SevenNet-0+D3(BJ) (machine-learned potential) predicts that LaFI2 (P6_3/mmc) has a Voigt–Reuss–Hill shear modulus of 9.18 GPa, a Young's modulus (Voigt–Reuss–Hill average) of 23.92 GPa, an elastic stiffness constant C11 of 54.44 GPa, an elastic stiffness constant C12 of 28.51 GPa, an elastic stiffness constant C13 of 6.50 GPa and an elastic stiffness constant C33 of 21.27 GPa.
MVS gives an atomically thin sheet of GeSe (R-3m) (2 layers) a reciprocal of the direction-averaged inverse hole effective mass of 0.356 m_e.
DFT-LDA gives the (110) surface of TaAu (P4/mmm) (12.2 Å film) (remark: doubtful: it includes the strain energy of another functional's geometry) a surface energy γ of 2.30 J m-2.
MACE-MPA-0 (machine-learned potential) gives ZrCu6Ga6 (Immm) an E_form of -0.25 eV per atom.
MACE-MPA-0 (machine-learned potential) predicts that In substituting for P in CuPN2 (I-42d) (1 in 8) has a ΔE_sub of 2.11 eV.
DFT (PBEsol) gives cubic SrTiO3 an atomic volume of 11.8 A^3/atom. When SrTiO3 (Pm-3m) is measured, the volume is 11.85 Å³/atom (diffraction).
DFT (PBEsol) gives the (110) surface of La5Ag3 (P4/mmm) (8.0 Å film) a surface energy γ of 0.84 J m-2.
DFT (PBEsol) predicts that Zr4CoNi (Cmme) has a mean density of states in a window of roughly ±0.4 eV centred on E_F of 1.164 states/eV per atom.
DFT (PBEsol) predicts that gold at the aluminum position in MnAl (P4/mmm) (1 in 16) has a mean density of states in a window of roughly ±0.4 eV centred on E_F of 0.610 states/eV per atom, a spin polarization P close to the Fermi level of -36.62 %, a net magnetic moment of the simulation cell (spin only) of 36.99 Bohr magnetons and a maximum atom-resolved spin moment of 2.368 Bohr magnetons.
DFT (PBEsol) predicts that the (10-10) Cr2Al surface (P-3m1) (7.0 Å film) has a calculated band gap E_g of 0.00 eV.
r2SCAN meta-GGA predicts that the (10-10) Ba2Al surface (P-62m) (22.7 Å film) has a surface energy γ of 0.39 J m-2.
r2SCAN+rVV10 gives cobalt at the aluminum position (next to 3 C) in Al6C3N2 (R-3m) (1 in 18) a ΔE_sub of 2.85 eV.
HSE06 hybrid DFT predicts that Ag5F6 (C2/m) has a calculated band gap E_g of 0.00 eV.
r2SCAN+rVV10 gives TaNbW4 (P-1) an atomic volume of 16.4 A^3/atom.
r2SCAN meta-GGA predicts that Hf2MoIn (P4/mmm) has an atomic volume of 19.9 A^3/atom.
SCAN predicts that an atomically thin sheet of HfZrSSe3 (Cm) (1 layer) has an EA of 5.10 eV.